When VWSe4 (Cmmm) is calculated with PBEsol, the volume per atom is 20.3 Å^3/atom. We ran PBE on K2OsCl5Br (I4mm) and found that its volume per atom is 28.5 Å^3/atom. We ran SevenNet-l3i5 (machine-learned potential) on Mg2Hg3Te5 (Imm2) and found that its volume per atom is 36.1 Å^3/atom. When Sr2ZrTiO6 (Fm-3m) is calculated with LDA, the volume per atom is 12.6 Å^3/atom. When Ag2AsO3F (C2/c) is calculated with SevenNet-0 (machine-learned potential), the volume per atom is 15.2 Å^3/atom. When SnGe6Pb (P3m1) (ε_biax = +2.25% in the (0001) plane) is calculated with AM05, the volume per atom is 27.6 Å^3/atom. When ZnNS3 (C2/m) is calculated with LDA, the volume per atom is 16.1 Å^3/atom. We ran r2SCAN on Ga3PSb2 (Imm2) (-1.2% biaxial strain in the (010) plane) and found that its volume per atom is 25.2 Å^3/atom. When C11b TaNi2 (under an applied pressure of 15 GPa) is calculated with PET-MAD-S 1.6 (machine-learned potential), the volume per atom is 12.1 Å^3/atom. In experiments on TaNi2 (I4/mmm) at ambient pressure, the volume is 13.11 Å³/atom (diffraction). We ran SevenNet-l3i5 (machine-learned potential) on VWCN (P3m1) and found that its volume per atom is 9.7 Å^3/atom. We ran PBE on fcc copper and found that its volume per atom is 11.9 Å^3/atom. As measured, it has a volume of 11.81 Å³/atom (diffraction). We ran PBEsol on cubic CsPbBr3 (Pm-3m) (-0.8% uniaxial strain along [111]) and found that its volume per atom is 40.6 Å^3/atom. Experimentally, unstrained CsPbBr3 (Pm-3m) has a volume of 40.45 Å³/atom (diffraction). We ran PBEsol on Cu2FeSnS4 (Fmm2) and found that its volume per atom is 19.0 Å^3/atom. Experimentally, Cu2FeSnS4 (P-42m) has a volume of 19.84 Å³/atom (diffraction). We ran PBE+D3(BJ) on MgCdZn2S4 (Cm) and found that its volume per atom is 21.8 Å^3/atom. We ran PBE on MoMn4Fe18B6 (F-43m) and found that its volume per atom is 10.1 Å^3/atom. When Co5Pd (P-3m1) is calculated with PBEsol, the volume per atom is 11.2 Å^3/atom. When wurtzite ZnSe (P63mc) (+0.75% biaxial strain in the (0001) plane) is calculated with MS2, the volume per atom is 22.8 Å^3/atom. In experiments on unstrained ZnSe (P63mc), the volume is 22.39 Å³/atom (diffraction). We ran revPBE on zirconium monosulfide (ZrS) (P4/nmm) (ε_biax = -1.5% in the (001) plane) and found that its volume per atom is 18.0 Å^3/atom. When unstrained ZrS (P4/nmm) is measured, the volume is 19.88 Å³/atom (diffraction). We ran PET-OMat-S (machine-learned potential) on In7P6As (Imm2) (uniaxial strain ε = -0.5% along [001]) and found that its volume per atom is 26.8 Å^3/atom. When CaFeOS (Cmc21) (at 2 GPa) is calculated with PBE, the volume per atom is 16.4 Å^3/atom. Measurements on CaFeOS (P63mc) at ambient pressure find a volume of 17.29 Å³/atom (293 K, diffraction). We ran LDA on InGaAl2N4 (I-4) (uniaxial strain ε = +1.2% along [100]) and found that its volume per atom is 11.5 Å^3/atom. We ran rigid-ion Morse (force field) on MgZnO2 (P3m1) (+2% biaxial strain in the (11-20) plane) and found that its volume per atom is 12.0 Å^3/atom. We ran PBE on KScZr2O6 (Amm2) and found that its volume per atom is 14.4 Å^3/atom. We ran PBE on In2GaN3 (P3m1) and found that its volume per atom is 14.7 Å^3/atom.